Within r²SCAN+SOC, a neutral interstitial H atom in trigonal Zr6RhSb2 (zirconium rhodium antimonide) (P31m, trigonal) (27-atom cell) is found to have a density of states within about 0.4 eV of the Fermi energy of 0.695 states/eV per atom. Within hybrid DFT (HSE06), O incorporated on the S sublattice in trigonal NbS (niobium sulfide) (P-3m1, trigonal) (1 in 18) is found to have a density of states within about 0.4 eV of the Fermi energy of 0.485 states/eV per atom. Mg incorporated on the Sc sublattice (13-fold site) in tetragonal intermetallic Sc3CoAu2 (P4/mmm, tetragonal) (1 in 12) was studied in DFT (r2SCAN), where its density of states within about 0.4 eV of the Fermi energy equals 0.595 states/eV per atom, its spin polarization near the Fermi level equals 2.54 %, its total magnetic moment per cell equals 2.026 μ_B and its largest atomic spin magnetic moment equals 1.392 μ_B. Mg5Pt2 (P-1) was studied in hybrid DFT (HSE06), where its density of states within about 0.4 eV of the Fermi energy equals 0.316 states/eV per atom. Within r²SCAN+D3(BJ)-ATM+SOC, Mg incorporated on the Ta sublattice (site 3 of 3) in 4H(a)-TaSe2 (1 in 16) is found to have a density of states within about 0.4 eV of the Fermi energy of 0.560 states/eV per atom. L21 NbCo2Al was studied in optPBE-vdW, where its density of states within about 0.4 eV of the Fermi energy equals 0.505 states/eV per atom, its spin polarization near the Fermi level equals 17.80 % and its largest atomic spin magnetic moment equals 0.991 μ_B. In the lab, NbCo2Al (Fm-3m) shows an ordered moment of 0.67 μB (for Co). Ag incorporated on the Pt sublattice in monoclinic PtPd3P (platinum palladium phosphide) (C2/m, monoclinic) (1 in 6) was studied in DFT (r2SCAN), where its density of states within about 0.4 eV of the Fermi energy equals 0.406 states/eV per atom. Ag incorporated on the Ni sublattice in rhombohedral intermetallic SrNiAl2 (R3m, rhombohedral) (25% Ag) was studied in DFT (r2SCAN), where its density of states within about 0.4 eV of the Fermi energy equals 0.528 states/eV per atom. Hf substituting for Sc in ScIrAu2 (P4/mmm) (1 in 8) was studied in SG4, where its density of states within about 0.4 eV of the Fermi energy equals 0.214 states/eV per atom. A neutral Co antisite on the Al site in tetragonal intermetallic Mn3Co4Al (I4/mmm, tetragonal) (32-atom cell) was studied in DFT (r2SCAN), where its density of states within about 0.4 eV of the Fermi energy equals 0.692 states/eV per atom, its spin polarization near the Fermi level equals 49.33 %, its total magnetic moment per cell equals 54.05 μ_B and its largest atomic spin magnetic moment equals 3.108 μ_B. tetragonal Sr2NiO3Cl (P4/nmm, tetragonal) was studied in DFT-LDA, where its density of states within about 0.4 eV of the Fermi energy equals 0.457 states/eV per atom, its spin polarization near the Fermi level equals -0.28 % and its largest atomic spin magnetic moment equals 0.552 μ_B. Within DFT (r2SCAN), monoclinic intermetallic Ni4Au2Cu2Ag (Cm, monoclinic) is found to have a density of states within about 0.4 eV of the Fermi energy of 0.911 states/eV per atom, a spin polarization near the Fermi level of -55.46 %, a largest atomic spin magnetic moment of 0.510 μ_B and a mixing energy relative to Ni4Au2Ag3 and Ni4Au2Cu3 in the C2/m structure of 11.85 meV atom⁻¹. Within rVV10, Sb substituting for P in YRu4P12 (Im-3) (1 in 24) (remark: doubtful: the average over energy may be far from the value at the Fermi level itself, and can even change the other way) is found to have a density of states within about 0.4 eV of the Fermi energy of 0.184 states/eV per atom. A neutral Y vacancy in tetragonal intermetallic YFePd6 (P4/mmm, tetragonal) (32-atom cell) was studied in r²SCAN+rVV10, where its density of states within about 0.4 eV of the Fermi energy equals 0.727 states/eV per atom, its spin polarization near the Fermi level equals -25.59 %, its total magnetic moment per cell equals 18.64 μ_B and its largest atomic spin magnetic moment equals 3.638 μ_B. Within DFT (r2SCAN), monoclinic ScBiS2 (scandium bismuth sulfide) (C2/c, monoclinic) is found to have a density of states within about 0.4 eV of the Fermi energy of 0.125 states/eV per atom. Within DFT (PBEsol), Ca incorporated on the Sr sublattice in monoclinic intermetallic SrPdIn4 (P21/m, monoclinic) (1 in 4) (remark: doubtful) is found to have a density of states within about 0.4 eV of the Fermi energy of 0.391 states/eV per atom. Al incorporated on the Fe sublattice in cubic intermetallic V6FeIr (Pm-3, cubic) (1 in 4) was studied in r²SCAN+rVV10, where its density of states within about 0.4 eV of the Fermi energy equals 0.784 states/eV per atom. Within r²SCAN+rVV10, Pb incorporated on the Pd sublattice in monoclinic PdTe5 (palladium telluride) (P2/m, monoclinic) (1 in 4) is found to have a density of states within about 0.4 eV of the Fermi energy of 0.461 states/eV per atom. Within hybrid DFT (HSE06), tetragonal intermetallic Ti3Au4 (I4/mmm, tetragonal) is found to have a density of states within about 0.4 eV of the Fermi energy of 0.344 states/eV per atom, a spin polarization near the Fermi level of 3.02 % and a largest atomic spin magnetic moment of 0.602 μ_B. A neutral Hf vacancy (site 2 of 3) in orthorhombic intermetallic Hf5In3 (Cmmm, orthorhombic) (32-atom cell) was studied in DFT (PBEsol), where its density of states within about 0.4 eV of the Fermi energy equals 0.847 states/eV per atom. orthorhombic intermetallic Cu8Au (Immm, orthorhombic) was studied in DFT (PBEsol), where its density of states within about 0.4 eV of the Fermi energy equals 0.292 states/eV per atom. In incorporated on the Sn sublattice in D019 Ti3Sn (P63/mmc, hexagonal) (1 in 6) was studied in r²SCAN+D3(BJ)-ATM, where its density of states within about 0.4 eV of the Fermi energy equals 1.076 states/eV per atom. Within DFT (PBEsol), Ag incorporated on the Pd sublattice in hexagonal SrPdAs (strontium palladium arsenide) (P63/mmc, hexagonal) (1 in 8) (remark: doubtful) is found to have a density of states within about 0.4 eV of the Fermi energy of 0.596 states/eV per atom. Within AM05, Nb incorporated on the Sc sublattice (site 2 of 3) in monoclinic intermetallic Sc5Ir6Sn (C2/m, monoclinic) (1 in 10) is found to have a density of states within about 0.4 eV of the Fermi energy of 0.346 states/eV per atom.